DFT results

Formula, Space group, System, measured, Functional, Volume [Å³/atom]
ε-dititanium nitride, -, -, volume = 12.37 Å³/atom (diffraction), r2SCAN, 12.3
Ga4CuLi3S8, "P-4, No. 81", -, -, r2SCAN, 19.5
Ca4GeSi, "P21/m, No. 11", -, -, r2SCAN, 27.7
BaCaO4, "P-1, No. 2", nonmagnetic calculation, -, PBE0, 14.8
MnSbS2Br, "C2/m, No. 12", -, volume = 23.38 Å³/atom (diffraction), r2SCAN+U+rVV10, 23.2
BaCu4Si, P-6m2, -, -, r2SCAN, 17.0
HfHg2Br6, "P-1, No. 2", -, -, r2SCAN+rVV10, 30.3
Ta4AlCsTe4, "Immm, No. 71", -, -, r2SCAN+rVV10, 29.0
Zr3InBa16O24, "P1, No. 1", -, -, r2SCAN0, 18.2
Pd3Se6S2, "R-3, No. 148", -, -, r2SCAN, 20.6
Zr3ThS8, "P-3m1, No. 164", -, -, r2SCAN+D4, 24.9
AlGaMo, "P3212, No. 153", -, -, r2SCAN, 15.1
Ag2InTe3, Imm2, -, -, r2SCAN, 33.0
Ti3SbN, Pm-3m, -, -, r2SCAN, 14.8
Al26NaB54, "P6/mmm, No. 191", -, -, r2SCAN, 8.5
V18PtSi18As17, P4mm, -, -, r2SCAN, 14.3